CHGNet 0.3.0+D3(BJ) (machine-learned potential) gives alpha-AlLiO₂ (R3̄m) (remark: without LO-TO splitting) a highest Γ-point phonon frequency of 645 cm⁻¹. r²SCAN predicts that antifluorite Be₂C (-2.25% axial strain along [111] at fixed cross-section) has a ⟨d_NN⟩ of 1.827 angstrom, a min. Be–1NN distance of 1.827 angstrom and a maximum first-shell bond length around beryllium of 1.867 angstrom. In the lab, unstrained SiC (F-43m) shows a volume of 10.35 Å³/atom (diffraction). GFN1-xTB (tight binding) predicts that 3C-SiC (F-43m) (+1% biaxial strain in the (111) plane) has an atomic volume of 11 Å^3/atom. GFN1-xTB (tight binding) predicts that W2Mo2S7Se (Pm) (-2.4% biaxial strain in the (001) plane) (remark: doubtful: it relaxed to a cell whose proportions differ from the given one's by over 8%) has a computed E_gap of 1.5 eV. PET-OMat-S (machine-learned potential) predicts that AuAgPd2In2 (P-6m2) has an atomic volume of 18 Å^3/atom. MACE-MPA-0 (machine-learned potential) gives Mo₅TaN₆ (P3m1) a formation energy per atom of -0.3 eV/atom. Experiment gives Ta2O5 (β, orthorhombic) a formation enthalpy of -2047.3 kJ/mol. GGA-PBEsol gives Ta2O5 (Pmm2) a formation energy per atom of -2.9 eV/atom. GGA-PBE predicts that InAg₂ (P6₃/mmc) (under 5 GPa) has an electronic DOS in a window of about ±0.2 eV centered on the Fermi energy of 0.232 states/eV per atom. RPBE gives LuNaO₂ (I4₁/amd) a lowest optical phonon frequency at Γ (imaginary shown as negative) of -65.04 cm⁻¹. r²SCAN gives Na5Mn7O16 (P2/m) a largest single-site spin moment (m_max) of 3.850 Bohr magnetons. In experiments on unstrained TiSrO3 (Pm-3m), the volume is 11.91 Å³/atom (diffraction). GGA-PBE gives cubic TiSrO₃ (uniaxially strained by -1.2% along [110]) an atomic volume of 12 Å^3/atom. PET-MAD-S 1.6 (machine-learned potential) gives CdZn2Te3 (I-4m2) (+3% shear strain between [001] and [110]) a strain energy E_s of 2.147 meV/atom and a shearing stress of 0.743 GPa.